Calculated properties

[PET-OMat-S+D3(BJ) (machine-learned potential)] rhombohedral zinc silicon nitride (R3m): GH = 92.18 GPa, VRH-averaged elastic modulus E = 235.2 GPa, single-crystal elastic constant C11 = 318.8 GPa, single-crystal elastic constant C12 = 108.6 GPa, single-crystal elastic constant C13 = 88.33 GPa, single-crystal elastic constant C33 = 365.9 GPa
[DFT-PBEsol] monoclinic indium digermanate, uniaxial strain ε = -1% along [001]: volume per atom = 13.0 Å^3/atom [experiment: unstrained In2Ge2O7 (C2/m): volume 12.73 Å³/atom (300 K, diffraction)]
[DFT (LDA)] Ga5Al3P3As5 (P3m1) (remark: doubtful): average electron effective mass = 0.11 m0
[AM05] orthorhombic Hf2CSi (Pmmn), external pressure of 3 GPa: mean density of states in a window of roughly ±0.2 eV centred on EF = 0.262 states/eV per atom
[DFT-PBE] cubic ordered MgZr0.5Ti0.5O3 (Fm-3m) (remark: doubtful): directional harmonic mean hole mass ⟨1/mh*⟩⁻¹ = 1.584 m0
[DFT (LDA)] rhombohedral CaCo2SnO6 (R32): volume per atom = 9.6 Å^3/atom
[DFT (LDA)] orthorhombic ordered Ge0.5Si0.5O2 (Ima2): volume per atom = 20.4 Å^3/atom
[DFT (LDA)] NaCrSe2 (R-3m): magnetization M = 0.75 μB per atom [experiment: saturation moment per atom 0.75 μB (single crystal, in a saturating field, 2 K, SQUID magnetometry)]
[DFT-PBE] Li6FeCl8 Suzuki phase: volume per atom = 18.3 Å^3/atom
[PW91] HfN (P63/mmc), +3.6% uniaxial strain along [0001] (remark: doubtful): avg. Fermi velocity vF = 5.067 10⁵ m/s
[DFT (LDA)] trigonal Ge2SbGaTe5 (P3m1): E_f = -0.12 eV per atom
[PBE+U] monoclinic Rb2Mn2NiO4 (C2/c): magnetization M = 0.00 μB per atom
[rVV10] orthorhombic CdSnO2 (Cmc21): E_f = -1.25 eV per atom
[DFT-PBEsol] CsI (Fm-3m), +2% biaxial strain in the (111) plane: a-axis length = 7.665 Å, density = 3.838 g/cc, mean nearest-neighbor separation = 3.832 Å, shortest Cs nearest-neighbour distance = 3.832 Å, d_max from Cs to its first coordination shell = 3.832 Å, strain perpendicular to the (111) plane = -2.783 % [experiment: unstrained CsI (Pm-3m): density 4.51 g/cm³ (298 K, unactivated); unstrained CsI (β, rock-salt, Fm-3m): a = 7.66 Å]
[DFT (LDA)] orthorhombic VTi3Si8 (Amm2), in the HfTi3Si8 lattice: mean density of states in a window of roughly ±0.4 eV centred on EF = 0.463 states/eV per atom
[rVV10] beta-germanium(II) telluride: calculated lowest direct band-gap energy E_dir = 0.585 eV
[DFT (LDA)] rutile-type iridium(IV) oxide, uniaxial strain ε = +2% along [001] (remark: without LO-TO splitting): highest-frequency Γ mode without LO–TO splitting = 792 cm^-1 [experiment: unstrained IrO2 (rutile, P42/mnm): highest zone-centre phonon 752 cm⁻¹ (A1g, highest of Raman-active modes only, Raman scattering)]
[PBE+D3(BJ)] MgZnS10 (C2/m): mean bond length between the Zn site and its 6 nearest neighbours = 2.567 Å
[DFT-PBEsol] tetragonal Sr2NbTiO6 (P4/mmm), external pressure of 12 GPa: a-axis length = 5.486 Å, c-axis length = 3.896 Å, density = 5.834 g/cc, mean nearest-neighbor separation = 2.095 Å, mean bond length between the Nb site and its 6 nearest neighbours = 1.953 Å
[WC] Li2AgPb (F-43m): mean density of states in a window of roughly ±0.2 eV centred on EF = 0.263 states/eV per atom, avg. Fermi velocity vF = 10.29 10⁵ m/s
[DFT-PBE] trigonal MoRhIr2 (P3m1): mean density of states in a window of roughly ±0.2 eV centred on EF = 0.910 states/eV per atom, avg. Fermi velocity vF = 4.446 10⁵ m/s
[DFT (r2SCAN)] tetragonal WCrO6 (P4/mmm), under biaxial strain of -1% in the (001) plane: mean in-plane stress (negative in compression) = -6.570 GPa
[DFT-PBE] CuPt2FeO4 (C2/m), +3% biaxial strain in the (010) plane: d_max from Fe to its first coordination shell = 1.991 Å, strain perpendicular to the (010) plane = -1.987 %
[DFT-PBEsol] 2H-carborundum (P63mc), under biaxial strain of -2% in the (11-20) plane: volume per atom = 10.1 Å^3/atom [experiment: unstrained SiC (P63mc): volume 10.34 Å³/atom (diffraction)]
[PW91] hexagonal TiPdGe (P-62m) (remark: doubtful): mean density of states in a window of roughly ±0.2 eV centred on EF = 0.506 states/eV per atom
[PW91] alpha-quartz silicon(IV) oxide (P3121), under biaxial strain of +1.2% in the (0001) plane: average electron effective mass = 0.68 m0 [experiment: SiO2 (amorphous): electron mass 0.5 m_e (film, tunnelling effective mass, thermally grown thin oxide, Fowler-Nordheim tunnelling)]
[DFT-PBEsol] orthorhombic CoCu3 (Pmmm), +3% (001) biaxial strain, out-of-plane dimension fixed: mean density of states in a window of roughly ±0.2 eV centred on EF = 0.924 states/eV per atom, avg. Fermi velocity vF = 2.871 10⁵ m/s, degree of spin polarisation around EF = -65.13 %, largest local magnetic moment (spin contribution) = 1.529 Bohr magnetons, mean in-plane stress (negative in compression) = 10.82 GPa
[PBE+U] monoclinic K4MgCo3F12 (C2): volume per atom = 13.8 Å^3/atom
[PBE+D3] monoclinic Ga5AlP6 (Cm) (remark: doubtful): average electron effective mass = 0.36 m0
[DFT-PBEsol] orthorhombic ordered Sn0.5Ge0.25Si0.25 (Pmm2), under biaxial strain of -1.5% in the (001) plane: calculated band gap = 0.00 eV
[DFT-PBEsol] beta-trisilicon tetranitride: E − E(P31c) = -0.32 meV/atom
[DFT-PBE] trigonal LaBiS3 (P3m1), in the LaYS3 lattice: lowest ω_opt(Γ) (< 0 if imaginary) = 59.17 cm^-1, direction-averaged optical dielectric constant = 10.07